[GGA-PBE] Cs2Zn3N2S (P6/mmm): average volume per atom = 31 Å3/atom
[GGA-PBEsol] Hg3S2Se (#44): average volume per atom = 26 Å3/atom
[PET-OMat-S+D3(BJ) (machine-learned potential)] BeGa2O4 (#11), +3.6% biaxial strain in the (001) plane: average volume per atom = 12 Å3/atom
[PET-OMAD-S (machine-learned potential)] InAl2Sb3 (P3m1): average volume per atom = 31 Å3/atom
[PET-MAD-S 1.6+D3(BJ) (machine-learned potential)] Ga3AlB2N6 (Cm), at 2.5 GPa: average volume per atom = 12 Å3/atom
[GGA-PBE] CSi3 (P-4m2): average volume per atom = 15 Å3/atom
[PBE+U] Ba2CoP2O8 (C2/m): average volume per atom = 17 Å3/atom; vs experimental value: Ba2CoP2O8 (P21/c): volume 14.55 Å³/atom (diffraction)
[DFT-LDA] SiGe (P3m1): average volume per atom = 21 Å3/atom
[MACE-MPA-0 (machine-learned potential)] double perovskite Sr2CaWO6 (#14): average volume per atom = 14 Å3/atom; vs experimental value: volume 13.84 Å³/atom (293 K, diffraction)
[rVV10] MoReS4 (#187): average volume per atom = 19 Å3/atom
[PBE+D3(BJ)] AuBiCl4 (#65): average volume per atom = 29 Å3/atom
[r²SCAN] ordered Hf0.125Ti0.875N (#10), -0.5% biaxial strain in the (100) plane: average volume per atom = 10 Å3/atom
[PET-OMat-S (machine-learned potential)] SnSiGe2 (R3m), +1% biaxial strain in the (10-10) plane: average volume per atom = 26 Å3/atom
[vdW-DF2] MgO (#123): average volume per atom = 16 Å3/atom; vs experimental value: MgO (Fm-3m): volume 9.31 Å³/atom (296 K, diffraction)
[GGA-PBE] TaVSe5 (#107), at 4 GPa: average volume per atom = 34 Å3/atom
[r²SCAN] ordered InGa0.5Al0.5O3 (#146): average volume per atom = 11 Å3/atom
[SevenNet-0 (machine-learned potential)] CdNdPd (#189): average volume per atom = 24 Å3/atom
[PET-OMat-S (machine-learned potential)] ordered In0.6Ga0.4N (#8), +1.5% uniaxial strain along [010]: average volume per atom = 14 Å3/atom
[MACE-MPA-0 (machine-learned potential)] Co7GeSi (#156): average volume per atom = 11 Å3/atom
[PBE+D3(BJ)] BiSb3SeTe5 (#8), -1.5% biaxial strain in the (100) plane: average volume per atom = 31 Å3/atom
[DFT-LDA] In4PAs3 (I-42m): average volume per atom = 27 Å3/atom
[GGA-PBE] TaNiAl2 (Fm-3m): average volume per atom = 15 Å3/atom
[GGA-PBE] FePtSb (#189): average volume per atom = 17 Å3/atom
[GGA-PBE] β-brass (CuZn) (#221): average volume per atom = 13 Å3/atom; vs experimental value: volume 12.77 Å³/atom (diffraction)
[GGA-PBEsol] ordered CoGe0.5Si2.5Pd (#99): average volume per atom = 13 Å3/atom
[MACE-MPA-0 (machine-learned potential)] MnFePtCo5 (#47), +2% uniaxial strain along [010]: average volume per atom = 12 Å3/atom
[MACE-MPA-0 (machine-learned potential)] baddeleyite-type TiO2 (P21/c): average volume per atom = 10 Å3/atom; vs experimental value: volume 8.68 Å³/atom (diffraction)
[CHGNet 0.3.0+D3(BJ) (machine-learned potential)] ZrSe2 (#164): average volume per atom = 25 Å3/atom
[PET-OMat-S (machine-learned potential)] Na3TaSe4 (#217): average volume per atom = 27 Å3/atom
[GGA-PBE] IrAl5Cu (#187), +4.5% biaxial strain in the (0001) plane: average volume per atom = 16 Å3/atom
[GGA-PBE] MnRuIrSn7 (#42): average volume per atom = 21 Å3/atom
[GGA-PBEsol] TaNb2P3 (#9): average volume per atom = 16 Å3/atom